Simulation summary

Within PBE, tetragonal lead tin sulfide Pb4SnS5 [I4/mmm, No. 139] is found to have a mean atomic volume of 26.7 Å3/atom.
tetragonal barium manganese germanide BaMnGe [P4/nmm, No. 129] was studied in LDA (remark: doubtful: this method may have relaxed the cell to another structure than the given one), where its mean atomic volume equals 25.9 Å3/atom. Experimentally, it has a volume of 26.93 Å³/atom (diffraction).
6R-PbI2 was studied in LDA, where its mean atomic volume equals 39.4 Å3/atom. In experiments on it, the volume is 41.84 Å³/atom (diffraction).
HfO2 [Pca21] was studied in PBE, where its mean atomic volume equals 11.4 Å3/atom. Measurements on HfO2 (P21/c) find a volume of 11.53 Å³/atom (diffraction).